Within HSE06, triclinic Ga7Ti8IrO28 [P1] is found to have an energy of formation of -2.46 eV per atom.

calcium ferrite-type magnesium aluminate was studied in HSEsol, where its net moment equals 0.00 μB per atom.

monoclinic RbSr5Cr8P8 [Cm] was studied in r²SCAN+rVV10, where its volume equals 22.2 Å³ per atom.

Within the study of adsorption in BEEF-vdW (on RPBE's structures), the (01-12) facet of trigonal Ti2TaC3 [P-3m1] (slab: large) is found to have a spread of the adsorption energy of H over BEEF-vdW's ensemble of 0.10 eV.

monoclinic W3Mo6Se4S38 [C2] was studied in HSE06+D3, where its energy of formation equals -0.45 eV per atom.

Within HSE06, Bi6NbO8Cl7 [P21/m] is found to have a theoretical band gap of 2.56 eV.

Within r2SCAN, orthorhombic HfZr4N6 [Cmcm] is found to have a density of 7.77 g/cm³, an energy above competing phases of 39 meV/atom, a cohesive energy of 7.10 eV/atom and a states at Fermi level of 0.24 per eV per atom.

The (100) facet of tetragonal ordered Hf0.5Zr0.5Fe2Si [P4/mmm] (spin polarization neglected) was studied in r2SCAN (remark: may be polar), where its surface energy equals 2.50 J/m².

triclinic BeInAl2AsSe4 [P1] was studied in r²SCAN+rVV10, where its volume equals 23.6 Å³ per atom.

The (01-1) facet of triclinic Fe2CrV3O12 [P-1] (on: cation) was studied in r²SCAN+U, where its adsorption energy of H2O on a metal or metalloid ion equals -1.42 eV, its adsorption energy of NH3 on a metal or metalloid ion equals -1.62 eV and its adsorption energy of H2O on a metal or metalloid ion less that of NH3 equals 0.20 eV.

tetragonal Y2BiO [P4/nmm] was studied in r2SCAN, where its density equals 7.48 g/cm³, its energy above competing phases equals 52 meV/atom, its cohesive energy equals 5.47 eV/atom and its states at Fermi level equals 0.41 per eV per atom.

orthorhombic Ca2AgIO6 [Pnnm] was studied in HSE06, where its theoretical least direct gap equals 3.53 eV, its theoretical band gap with spin-orbit coupling equals 3.29 eV, its density equals 4.84 g/cm³ and its energy above competing phases equals -3 meV/atom.

Within derived from HSE06, and from the study of self-trapping (r²SCAN+rVV10, with the carrier's self-interaction removed), with any spin-orbit correction, K5H(CN2)2 [P4/ncc] is found to have a theoretical band gap, with any spin-orbit shift, less the depth of the self-trapped hole's level of 3.96 eV.

Within r2SCAN, tetragonal ScTi4C5 [I4/m] is found to have a shear modulus of 161 GPa and a Young's modulus of 393 GPa.

Within PBEsol, hexagonal NbPd3 [P63/mmc] is found to have a theoretical band gap of 0.00 eV.

Within HSE06, monoclinic Cd2O(O2) [P21/c] is found to have a theoretical band gap of 2.03 eV.

Within r2SCAN, the (023) surface of Cs2ZnSi4 [Fddd] is found to have a surface energy of 0.17 J/m².

Within r²SCAN+rVV10, trigonal Mn(SO4)(SeO3) [P-3] is found to have a net moment of 0.00 μB per atom.

The (01-15) facet of rhombohedral Sc2HfTaOs4 [R-3m] was studied in r2SCAN, where its surface energy equals 2.96 J/m².

Within r2SCAN, zinc blende gallium phosphide [F-43m] is found to have a theoretical least direct gap of 2.31 eV. In the lab, it shows a smallest direct gap of 2.78 eV (E0 end point of the alloy series).

The (001) facet of orthorhombic Sr2Pd2Zn [Immm] was studied in r2SCAN, where its surface energy equals 0.63 J/m².

monoclinic Li4Ca3Si2N6 [C2/c] was studied in HSE06, where its theoretical band gap equals 3.98 eV.

Within r²SCAN+rVV10, monoclinic KGaTe2 [C2/c] is found to have a shear modulus of 6 GPa and a Young's modulus of 15 GPa.

Within the study of adsorption in HSE06 (starting from r²SCAN+rVV10's structures), the (010) facet of orthorhombic Nb3I6F [Cmce] (slab: large) is found to have an adsorption energy of CO by HSE06 of -0.72 eV.